Simulation summary

WC predicts that tetragonal Nb2CaBaO6 (P4/mmm, no. 123) has a density of states at the Fermi level of 0.263 states/eV per atom.
optB88-vdW gives hexagonal MnSe (P63/mmc, no. 194) (remark: not the ground state) a density of states at the Fermi level of 0.733 states/eV per atom, a mean carrier speed at the Fermi energy of 3.351 10⁵ m/s, a spin polarisation of the electronic states near the Fermi level of 25.99 % and a largest local magnetic moment (spin contribution) of 4.341 μB.
PBE+D3(BJ) gives 1T-NbTe2 (P-3m1) a density of states at the Fermi level of 0.663 states/eV per atom and a mean carrier speed at the Fermi energy of 4.606 10⁵ m/s.
LDA predicts that BaSi (Cmcm) (on the lattice of BaGe) has a density of states at the Fermi level of 0.303 states/eV per atom.
LDA gives bcc Ti a density of states at the Fermi level of 2.195 states/eV per atom and a mean carrier speed at the Fermi energy of 3.003 10⁵ m/s.
PBEsol gives monoclinic Ni3FeB4 (Pm, no. 6) (+1.8% shear strain between [010] and [001]) a density of states at the Fermi level of 0.428 states/eV per atom, a spin polarisation of the electronic states near the Fermi level of -8.38 %, a largest local magnetic moment (spin contribution) of 0.577 μB, an energy relative to the unstrained structure of 1.259 meV atom⁻¹ and a shear stress σs of 2.872 GPa.
PBE+D3(BJ) gives trigonal MoTaSe3S (P3m1, no. 156) a density of states at the Fermi level of 0.516 states/eV per atom.
r²SCAN gives Ta3Ni3Ge2Si (P-6) a density of states at the Fermi level of 0.733 states/eV per atom.
r²SCAN predicts that tetragonal PdCoFe2 (P4/mmm, no. 123) has a density of states at the Fermi level of 0.358 states/eV per atom, a mean carrier speed at the Fermi energy of 5.814 10⁵ m/s, a spin polarisation of the electronic states near the Fermi level of -29.35 % and a largest local magnetic moment (spin contribution) of 3.112 μB.
GFN1-xTB (tight binding) predicts that hexagonal SiGe (P63/mmc, no. 194) (at 4 GPa) has a density of states at the Fermi level of 0.468 states/eV per atom, a mean carrier speed at the Fermi energy of 6.263 10⁵ m/s and an enthalpy relative to the zinc-blende phase of 258.4 meV atom⁻¹.
PBEsol gives tetragonal Cu2CoTi (P4mm, no. 99) (+0.5% biaxial strain in the (001) plane) a density of states at the Fermi level of 0.470 states/eV per atom, a mean carrier speed at the Fermi energy of 3.410 10⁵ m/s, an energy relative to the unstrained structure of 0.464 meV atom⁻¹ and an average in-plane normal stress (+ tensile, − compressive) of 1.484 GPa.
In the lab, unstrained TbAs (Fm-3m) shows an ordered moment of 7.7 μB (powder, for Tb, neutron diffraction). PBEsol gives TbAs (Fm-3m) (-2.25% biaxial strain in the (001) plane, other dimensions held) a density of states at the Fermi level of 2.723 states/eV per atom, a mean carrier speed at the Fermi energy of 0.535 10⁵ m/s, a spin polarisation of the electronic states near the Fermi level of -94.96 %, a largest local magnetic moment (spin contribution) of 5.816 μB, an energy relative to the unstrained structure of 17.39 meV atom⁻¹ and an average in-plane normal stress (+ tensile, − compressive) of -5.229 GPa.
PW91 gives cubic TiS2 (Fm-3m, no. 225) (at 4 GPa) a density of states at the Fermi level of 1.179 states/eV per atom and a mean carrier speed at the Fermi energy of 2.312 10⁵ m/s.
PBE gives monoclinic CoFeSb4 (P2/m, no. 10) a density of states at the Fermi level of 0.414 states/eV per atom, a spin polarisation of the electronic states near the Fermi level of 8.54 % and a largest local magnetic moment (spin contribution) of 0.567 μB.
LDA gives MoNbS2Se2 (P-6m2) a density of states at the Fermi level of 0.472 states/eV per atom.
LDA predicts that VN (P-6m2) (on the lattice of TaN) has a density of states at the Fermi level of 0.148 states/eV per atom.
SCAN gives tetragonal WSi2 (I4/mmm) a density of states at the Fermi level of 0.061 states/eV per atom and an energy relative to the P6422 phase of -75.64 meV atom⁻¹.
PBEsol predicts that Zr2CN (P4/mmm) (+0.75% uniaxial strain along [100]) has a density of states at the Fermi level of 0.242 states/eV per atom, a mean carrier speed at the Fermi energy of 8.000 10⁵ m/s, an energy relative to the unstrained structure of 0.881 meV atom⁻¹ and a uniaxial stress (+ tensile, − compressive) of 3.088 GPa.
PBE predicts that monoclinic K4Cs (C2/m, no. 12) (remark: doubtful) has a density of states at the Fermi level of 0.770 states/eV per atom.
LDA (VWN) gives trigonal Ga2NSb (P3m1, no. 156) (remark: doubtful) a density of states at the Fermi level of 0.384 states/eV per atom.
r²SCAN gives tetragonal SnFe4Ti2C (P4/mmm, no. 123) (-3.6% biaxial strain in the (100) plane, other dimensions held) a density of states at the Fermi level of 0.049 states/eV per atom, an energy relative to the unstrained structure of 55.08 meV atom⁻¹ and an average in-plane normal stress (+ tensile, − compressive) of -23.12 GPa.
optB88-vdW predicts that cubic InPdLi2 (F-43m, no. 216) (on the lattice of Li2PdAl) has a density of states at the Fermi level of 0.341 states/eV per atom and a mean carrier speed at the Fermi energy of 9.413 10⁵ m/s.
PBE gives hexagonal Mn4AsP3 (P-6m2, no. 187) a density of states at the Fermi level of 0.663 states/eV per atom, a spin polarisation of the electronic states near the Fermi level of -25.06 % and a largest local magnetic moment (spin contribution) of 2.282 μB.
PBE+D3 gives GaAl7 (R-3m) a density of states at the Fermi level of 0.415 states/eV per atom.
PBE+D3(BJ) predicts that HfSnSe4 (P2/m) has a density of states at the Fermi level of 0.242 states/eV per atom.
PBE gives hexagonal TiN (P63/mmc, no. 194) a density of states at the Fermi level of 0.580 states/eV per atom.
PBE gives tetragonal CdGeS2 (I4/mcm, no. 140) a density of states at the Fermi level of 0.363 states/eV per atom.
AM05 gives hexagonal CuMgO2 (P-6m2, no. 187) a density of states at the Fermi level of 0.470 states/eV per atom, a mean carrier speed at the Fermi energy of 2.834 10⁵ m/s, a spin polarisation of the electronic states near the Fermi level of 19.21 % and a largest local magnetic moment (spin contribution) of 0.214 μB.
PBE+D3(BJ) gives TaMoS4 (P-6m2) (at 0.5 GPa) a density of states at the Fermi level of 0.412 states/eV per atom.
PBE predicts that trigonal NbTiSr2Se6 (P-3m1, no. 164) (on the lattice of Ba2TiNbSe6) has a density of states at the Fermi level of 0.145 states/eV per atom.
GFN1-xTB (tight binding) gives a sheet of NbS2 a density of states at the Fermi level of 1.796 states/eV per atom.
LDA predicts that a 2D form of CdSiS3 has a density of states at the Fermi level of 0.325 states/eV per atom.